Computed values

As measured, DyVO4 (I41/amd) has a C66 of 15 GPa.
Q: What does AM05 give for DyVO4 in I41/amd?
A: The elastic tensor component C33 is 318 GPa, the elastic tensor component C44 is 46.0 GPa and the elastic tensor component C66 is 18.8 GPa.

In the lab, CoPt3 (Pm-3m) shows a C44 of 102 GPa (L12 ordered (Cu3Au type), single crystal, 300 K, inelastic neutron scattering).
Q: What does r2SCAN give for CoPt3 in Pm-3m?
A: The elastic tensor component C33 is 339 GPa, the elastic tensor component C44 is 118 GPa and the elastic tensor component C66 is 118 GPa.

Q: What does LDA give for alunite (KAl3(SO4)2(OH)6)?
A: The elastic tensor component C33 is 93.6 GPa, the elastic tensor component C44 is 56.1 GPa and the elastic tensor component C66 is 77.3 GPa.

In experiments on EuTiO3 (Pm-3m), the C44 is 116.3 GPa (cubic perovskite, single crystal, 288 K, resonant ultrasound spectroscopy).
Q: What does r²SCAN+D4 give for cubic EuTiO3?
A: The elastic tensor component C33 is 371 GPa, the elastic tensor component C44 is 108 GPa and the elastic tensor component C66 is 108 GPa.

Q: What does optB86b-vdW give for Cr3C2 in Pnma?
A: The elastic tensor component C33 is 516 GPa, the elastic tensor component C44 is 238 GPa and the elastic tensor component C66 is 250 GPa.

Q: What does optB88-vdW give for C49 ZrSi2?
A: The elastic tensor component C33 is 269 GPa, the elastic tensor component C44 is 97.8 GPa and the elastic tensor component C66 is 101 GPa.

When EuTe (Fm-3m) is measured, the C44 is 16.3 GPa (77.6 K).
Task: estimate the r²SCANh result for rock-salt EuTe.
Answer: elastic tensor component C33 90.9 GPa, elastic tensor component C44 17.2 GPa and elastic tensor component C66 17.2 GPa

Q: What does LAK give for Yb2Ti2O7 in Fd-3m?
A: The elastic tensor component C33 is 362 GPa, the elastic tensor component C44 is 99.8 GPa and the elastic tensor component C66 is 99.8 GPa.

As measured, Mg2Ge (Fm-3m) has a C44 of 47 GPa (single crystal, 298 K, adiabatic).
Q: What does optB88-vdW give for cubic Mg2Ge?
A: The elastic tensor component C33 is 112 GPa, the elastic tensor component C44 is 43.8 GPa and the elastic tensor component C66 is 43.8 GPa.

When ZnAl2O4 (Fd-3m) is measured, the C44 is 139 GPa (spinel, single crystal, 298 K, Brillouin scattering).
Q: What does LAK give for ZnAl2O4 spinel in Fd-3m?
A: The elastic tensor component C33 is 305 GPa, the elastic tensor component C44 is 149 GPa and the elastic tensor component C66 is 149 GPa.

Measurements on TbVO4 (I41/amd) find a C66 of 13.1 GPa.
Q: What does BEEF-vdW give for TbVO4 in I41/amd?
A: The elastic tensor component C33 is 281 GPa, the elastic tensor component C44 is 44.6 GPa and the elastic tensor component C66 is 17.2 GPa.

Experimentally, Sr(NO3)2 (Pa-3) has a C44 of 15.9 GPa (cubic, single crystal, 293 K).
Task: estimate the r²SCANh result for Sr(NO3)2 in Pa-3.
Answer: elastic tensor component C33 48.1 GPa, elastic tensor component C44 19.2 GPa and elastic tensor component C66 19.2 GPa